chromium titanium hydride CrTiH5 (Immm); DFT (r2SCAN); net spin moment: 0.42 Bohr magnetons per atom
W6PtAl intermetallic (P4/mmm); mTASK; DOS near EF (about ±0.2 eV): 0.497 states/eV per atom
Pd3Cd7 (Im-3m); LAK (remark: doubtful); DOS near EF (about ±0.4 eV): 0.384 states/eV per atom
HfTe2 (P63mc); rev-vdW-DF2; elastic stiffness constant C33: 35.06 GPa; elastic stiffness constant C44: 9.60 GPa; Poisson's ratio (Hill): 0.235
indium titanium tin oxide In3TiSn2O6 (C2/m), C2/m-type order, 56% pairs of dissimilar atoms; DFT (PBEsol); ΔHf: -1.41 eV per atom
SnPb4S2Te3 (I4mm), biaxially strained by +0.8% in the (001) plane; SCAN+rVV10; calculated minimum direct band gap: 0.280 eV
cadmium tin selenide Cd4SnSe5 (I-4); r²SCANh; calculated minimum direct band gap: 2.191 eV
ScMo2AlIn3 intermetallic (Cm); r²SCAN+D3(BJ); DOS near EF (about ±0.4 eV): 0.524 states/eV per atom
BeTe (F-43m); DFT (PBEsol); calculated minimum direct band gap: 3.593 eV; vs expt.: smallest direct gap = 4.2 eV
AgCu4NiSn2 intermetallic (Pm); SevenNet-0 (machine-learned potential); lowest zone-center optical phonon frequency (negative if imaginary): 43.86 1/cm
strontium nickel manganese germanide SrNiMnGe2 (I-4m2); DFT (PBEsol); net spin moment: 0.55 Bohr magnetons per atom
RhCoHgAl intermetallic (F-43m); DFT (PBEsol); net spin moment: 0.05 Bohr magnetons per atom
MgY3Al2 intermetallic (P4/mmm); hybrid DFT (HSE06); lowest zone-center optical phonon frequency (negative if imaginary): 100.8 1/cm
hafnium niobium oxide HfNbO4 (I-4m2); DFT (LDA); DOS near EF (about ±0.2 eV): 0.829 states/eV per atom
tin mercury sulfide Sn2HgS3 (I4/mmm); rVV10; mean atomic volume: 24.3 Å3/atom
iron boride FeB4 (Pnnm), ε_[010] = +3%, uniaxial; DFT (r2SCAN); cell parameter a: 4.481 angstrom; lattice parameter b: 5.411 angstrom; lattice parameter c: 2.978 angstrom; ρ: 4.557 g cm⁻³; average nearest-neighbour interatomic distance: 1.781 angstrom; min. Fe–1NN distance: 2.007 angstrom; vs expt.: FeB4 (Pnnm): a = 4.579, b = 5.298, c = 2.999 Å (diffraction, on the paper's own axes)
hcp Al; PET-MAD-S 1.6 (machine-learned potential); bulk modulus: 86 GPa; vs expt.: Al (Fm-3m): bulk modulus = 70 GPa (typical value)
SiC (P-4m2), +0.5% biaxial strain in the (001) plane; GFN1-xTB (tight binding); DOS near EF (about ±0.2 eV): 0.355 states/eV per atom; strain energy Es: 0.436 meV/atom; average in-plane normal stress (+ tensile, − compressive): 0.817 GPa
CoAuSn2 (P-3m1); DFT (LDA) (remark: doubtful: it includes the strain energy of another functional's geometry); ΔHf: -0.18 eV per atom
indium lanthanum arsenide In3LaAs2 (P-3m1), cell parameters taken from Li3LaAs2; WC; reflectance at 589 nm: 72.24 %; 589 nm refractive index: 2.636; k (589 nm): 4.977; 193 nm refractive index: 0.824; k (193 nm): 2.264
Cs2TaBr4I2 (I4/mmm); SevenNet-l3i5 (machine-learned potential); bulk modulus: 8 GPa
Co5Ni3 intermetallic (Cmmm); MEAM (force field); Hill shear modulus: 93.97 GPa; Young's modulus E in the Hill approximation: 245.1 GPa; Poisson's ratio (Hill): 0.304; aggregate compressional wave velocity VP: 6.139 km s⁻¹; polycrystalline transverse sound velocity: 3.256 km s⁻¹; ΘD (elastic): 486.8 K
Ti2CrPt9 intermetallic (P4/mmm), biaxially strained by -3% in the (110) plane; DFT (PBEsol); DOS near EF (about ±0.4 eV): 0.675 states/eV per atom; spin polarization P close to the Fermi level: 45.26 %; maximum local spin moment: 2.961 Bohr magnetons; strain energy Es: 40.43 meV/atom; average in-plane normal stress (+ tensile, − compressive): -14.62 GPa
tin cadmium telluride Sn4CdTe5 (P-6m2); hybrid DFT (HSE06) (remark: doubtful: it includes the strain energy of another functional's geometry); ΔHf: -0.18 eV per atom